{"compound": "ordered In0.75Ga0.25P(100) slab", "space_group": "I-42m", "system": "slab thickness = 11.5 Å", "method": "PBEsol", "calculated minimum vertical band gap [eV]": 1.298, "measured": "In0.75Ga0.25P (P63mc): band gap 1.6 eV (nanostructure, 10 K, photoluminescence assigned to band-to-band emission)"}
{"compound": "MgZn2Se2S", "space_group": "Cm", "method": "r2SCAN", "a [Å]": 6.947, "lattice constant b [Å]": 11.98, "c-axis length [Å]": 4.008, "calculated density [g/cm³]": 4.205, "mean nearest-neighbour distance [Å]": 2.396, "S–neighbour distance averaged over the 4 closest atoms [Å]": 2.391}